| compound | space group | functional | volume [Å³/atom] | observed |
|---|---|---|---|---|
| MgIr2Al | P4/mmm | r2SCAN meta-GGA | 14.0 | - |
| HgIn<sub>2</sub>SiTe<sub>4</sub> | I-42m | r2SCAN+rVV10 | 30.6 | - |
| TcRu<sub>3</sub>B<sub>6</sub> | P3m1 | r2SCAN meta-GGA | 9.4 | - |
| Na<sub>3</sub>HO | R3c | r2SCAN meta-GGA | 15.7 | - |
| Li4MgSb | P6/mmm | DFT (PBEsol) | 18.3 | - |
| SrRhTl<sub>3</sub> | I4mm | r2SCAN meta-GGA | 27.9 | - |
| RbTaWN4 | Pc, #7 | r2SCAN meta-GGA | 22.1 | - |
| RbPb2Nb3O10 | Pc | r2SCAN meta-GGA | 15.0 | - |
| PaGeS | P4/nmm | r2SCAN meta-GGA | 20.4 | - |
| Na<sub>3</sub>Cu<sub>3</sub>P<sub>2</sub> | R-3m | r2SCAN meta-GGA | 18.3 | - |
| KNbSiO<sub>5</sub> | P4<sub>1</sub> | r2SCAN meta-GGA | 15.0 | - |
| Ra<sub>2</sub>PtAu | Amm2 | r2SCAN meta-GGA | 33.8 | - |
| Mg<sub>2</sub>Zn<sub>2</sub>Mo<sub>5</sub>N<sub>9</sub> | R3m | r2SCAN meta-GGA | 10.1 | - |
| ScZrTe<sub>4</sub>I | Pmm2 | r2SCAN+rVV10 | 34.0 | - |
| Ag<sub>2</sub>Cd | Cmcm | r2SCAN meta-GGA | 18.1 | - |
| Th2MgSi2 | P4/mbm | DFT (PBEsol) | 22.8 | - |
| Ca<sub>2</sub>Pd<sub>2</sub>Ge | Fdd2 | r2SCAN meta-GGA | 21.4 | - |
| SrAgP | P63/mmc | r2SCAN+rVV10 | 22.9 | volume = 23.09 Å³/atom (diffraction) |
| Ca3As2 | Pbcn | r2SCAN meta-GGA | 30.0 | - |
| Cs<sub>2</sub>Pd<sub>3</sub>Bi<sub>3</sub> | P-6m2 | r2SCAN+rVV10 | 33.6 | - |
| SrMg<sub>3</sub>Hg | P4/nmm | r2SCAN meta-GGA | 26.6 | - |
| PdHg2 | I4/mmm | r2SCAN+rVV10 | 19.0 | - |
| BaCN2 | Immm | r2SCAN+rVV10 | 18.8 | - |
| TbCuS<sub>2</sub> | P2<sub>1</sub>/c | r2SCAN meta-GGA | 18.6 | volume = 18.56 Å³/atom (diffraction) |